With HSE06 hybrid DFT, we obtain for Cd2MgO8Zn5 (Pm) a theoretical widest gap near the Fermi level of 1.816 eV and a theoretical gap between filled and empty levels of 1.816 eV.
With DD-PBE0, we obtain for a Ra dopant on a Rb site (Ra_Rb) (5-fold site) in HO2RbS (C2/m) (1 in 8) a theoretical widest gap near the Fermi level of 3.869 eV, a theoretical gap between filled and empty levels of 3.869 eV, a net spin moment of the cell of 1 μB and a largest spin moment on one atom of 0.372 μB.
With HSE06 hybrid DFT, we obtain for a Sc dopant on a Ti site (Sc_Ti) in tetragonal perovskite BaO3Ti (1 in 8) a theoretical widest gap near the Fermi level of 3.508 eV and a theoretical gap between filled and empty levels of 0.000 eV. Experimentally, BaO3Ti (P4mm) has a band gap of 3.3 eV (n-type).
Calculations on a neutral Lu vacancy (V_Lu) in a sheet of BrH2Lu (32-atom cell) with HSE06 hybrid DFT yield a theoretical widest gap near the Fermi level of 2.229 eV and a theoretical gap between filled and empty levels of 0.000 eV.
With r²SCAN+rVV10, we obtain for a F dopant on an O site (F_O) (next to 1 Mo) in natrochalcite-type Co2H3Mo2NaO10 (1 in 20) a theoretical widest gap near the Fermi level of 0.776 eV and a theoretical gap between filled and empty levels of 0.776 eV.
With HISS, we obtain for a 2D form of CuC3NH4I a theoretical widest gap near the Fermi level of 2.263 eV and a theoretical gap between filled and empty levels of 2.263 eV.
With HSE06 hybrid DFT, we obtain for a Br dopant on a Se site (Br_Se) (site 2 of 5) in Cd4Se5TeZn2 (P3m1) (1 in 15) (remark: doubtful) a theoretical widest gap near the Fermi level of 0.344 eV.
Calculations on S4Se15TeZn20 (P1) with HSE06 hybrid DFT yield a theoretical widest gap near the Fermi level of 2.420 eV and a theoretical gap between filled and empty levels of 2.420 eV.
With HSE06 hybrid DFT, we obtain for H substituting for F in Ba2MgF6 (P-3m1) (1 in 18) a theoretical widest gap near the Fermi level of 6.924 eV and a theoretical gap between filled and empty levels of 6.924 eV.
Calculations on Ga2NP (P1) with HSE06 hybrid DFT yield a theoretical widest gap near the Fermi level of 1.166 eV and a theoretical gap between filled and empty levels of 1.166 eV.
Calculations on Tl substituting for In in In2AlF5 (C2/c) (1 in 8) with PBE0 (remark: doubtful: the cells may differ in a second way, such as a distortion that only some of them made, so their differences needn't come from the stated change) yield a theoretical widest gap near the Fermi level of 3.596 eV and a theoretical gap between filled and empty levels of 3.596 eV.
Calculations on TiO2-II (Pbcn) with evGW0@r²SCAN yield a theoretical widest gap near the Fermi level of 4.412 eV and a theoretical gap between filled and empty levels of 4.412 eV. Experimentally, TiO2 (Pbcn) has a band gap of 3.18 eV (powder, nanostructure, valence-loss EELS and UV-VIS diffuse reflectance).
With BEEF-vdW, we obtain for Ca substituting for La in LaCuO3 (Ama2) (1 in 8) a theoretical widest gap near the Fermi level of 0.667 eV and a theoretical gap between filled and empty levels of 0.080 eV.
Calculations on CaCs2H4 (I4/mmm) with HSE06 hybrid DFT yield a theoretical widest gap near the Fermi level of 4.072 eV and a theoretical gap between filled and empty levels of 4.072 eV.
With HSE06 hybrid DFT, we obtain for B substituting for Ga (site 2 of 7) in Ga7AlP8 (Cm) (14.3% B) a theoretical widest gap near the Fermi level of 1.154 eV and a theoretical gap between filled and empty levels of 1.154 eV.
Calculations on a neutral Zr vacancy (V_Zr) (site 1 of 2) in GeO8TiZr2 (Imm2) (36-atom cell) with HSE06 hybrid DFT (remark: doubtful) yield a theoretical widest gap near the Fermi level of 1.426 eV, a theoretical gap between filled and empty levels of 1.244 eV, a net spin moment of the cell of 2 μB and a largest spin moment on one atom of 1.170 μB.